| Crystal | Space group | measured | Method | Volume [Å³/atom] |
|---|---|---|---|---|
| Cs2NaNbF6 | Fm-3m, cubic | - | r2SCAN meta-GGA | 17.5 |
| CaBe2Ge2-type LaPt2Ge2 | - | - | r2SCAN meta-GGA | 19.5 |
| MgIrSn | F-43m, cubic | - | r2SCAN meta-GGA | 20.2 |
| SrY3Mg4 | P4/mmm, tetragonal | - | r2SCAN meta-GGA | 29.6 |
| ClF3 | Pnma, orthorhombic | ClF3 (P21/c): volume = 16.09 Å³/atom (diffraction) | r2SCAN+rVV10 | 13.8 |
| PtCu4Au2 | I4/mmm, tetragonal | - | r2SCAN meta-GGA | 15.2 |
| CeYTe3 | Cmcm | - | r2SCAN+rVV10 | 33.2 |
| Ca2Rh3CuSn4 | P-4m2 | - | r2SCAN meta-GGA | 21.4 |
| Cs3In2Cl7 | I4/mmm, tetragonal | - | r2SCAN+rVV10 | 33.2 |
| Tl2BaThSe4 | P2/m, monoclinic | - | r2SCAN+rVV10 | 33.0 |
| Cs2KYbF6 | Fm-3m | - | r2SCAN meta-GGA | 20.6 |
| LaIr6Ge6 | P6/mmm | - | r2SCAN meta-GGA | 16.4 |
| NaNiIrO4 | Imma, orthorhombic | - | r2SCAN+U | 11.9 |
| Ta2Nb3C4 | C2/m, monoclinic | - | r2SCAN meta-GGA | 12.2 |
| La7Co2Ag2 | Cmmm | - | r2SCAN meta-GGA | 29.8 |
| VNi3Pt | Cm, monoclinic | - | r2SCAN meta-GGA | 11.9 |
| URhGa5 | P4/mmm, tetragonal | - | r2SCAN meta-GGA | 18.1 |
| TaW5Mo6 | Immm | - | r2SCAN meta-GGA | 15.9 |
| Pd4AuSn | C2/m, monoclinic | - | r2SCAN meta-GGA | 16.1 |
| GeS2 | Ibam, orthorhombic | GeS2 (I-42d): volume = 22.88 Å³/atom (diffraction) | r2SCAN+rVV10 | 25.7 |
| La6NiSb2 | P-62m, hexagonal | - | r2SCAN+rVV10 | 30.7 |
| InSnSe2 | R-3m, rhombohedral | - | r2SCAN+rVV10 | 25.7 |
| La5Ir3 | P4/ncc, tetragonal | - | r2SCAN meta-GGA | 27.1 |
| MgZr2Zn | Cm | - | r2SCAN meta-GGA | 20.2 |
| MgAg5Zn6 | Immm, orthorhombic | - | r2SCAN meta-GGA | 15.7 |
| PdPt15Cu4 | P4/mmm, tetragonal | - | r2SCAN meta-GGA | 14.6 |
| K2LaPuO6 | Fm-3m | - | r2SCAN+U | 16.7 |
| CsMg4SbP2 | P4/mmm, tetragonal | - | r2SCAN+rVV10 | 27.2 |
| Cs2SmYS4 | P2/m, monoclinic | - | r2SCAN+rVV10 | 29.3 |
| Cu5PtCl12 | C2/m, monoclinic | - | r2SCAN+U+rVV10 | 20.9 |
| CaMnFeAs2 | I-4m2 | - | r2SCAN meta-GGA | 19.4 |
| ScRhCuIn | F-43m, cubic | - | r2SCAN meta-GGA | 16.4 |